germania (#146), gap: G0W0
functional: the Bethe-Salpeter equation (on r2SCAN's bands, from G0W0's gap)
theoretical photon energy of the first bright exciton (counted from G0W0's gap): 6.10 eV

TaSbO4 (#15)
functional: HSE
theoretical band gap: 3.36 eV
measured: TaSbO4 (Pna21): band gap 3.7 eV (powder, diffuse reflectance)

Zr2TcAg (#123)
functional: anisotropic Eliashberg theory in PBEsol
superconducting temperature by anisotropic Eliashberg theory: 2.9 K

Y2MgCBr4 (#166)
functional: HSE
theoretical least direct gap: 1.70 eV

TlCrGeS4 (#10)
functional: r²SCAN
mean electron mass: 0.48 m_e

cubic Na3Sb (Fm-3m)
functional: r²SCAN
energy of formation: -0.55 eV/atom
measured: Na3Sb (hexagonal, P63/mmc): formation enthalpy -227 kJ/mol (298 K)

HoBeSiH (P4/nmm)
functional: r²SCAN
energy of formation: -0.58 eV/atom

NaBe4P3 (P4/mmm)
functional: r2SCAN+rVV10
energy of formation: -0.41 eV/atom

Cs2Ag3I7 (#6)
functional: an independent-particle absorption spectrum (r2SCAN+rVV10, shifted to HSE06's gap)
birefringence at 589 nm: 2.964
refractive index at 589 nm: 3.30
theoretical height of the onset of absorption above the band gap: 0.30 eV

Ti2O3F2·4H2O (C2/m)
functional: r2SCAN+rVV10
net moment: 0.00 μB/atom

CuScOSe (#129)
functional: DFT-LDA
net moment: 0.00 μB/atom

BaAl2Ge2 (#139)
functional: anisotropic Eliashberg theory in PBEsol
superconducting temperature by anisotropic Eliashberg theory: 0.0 K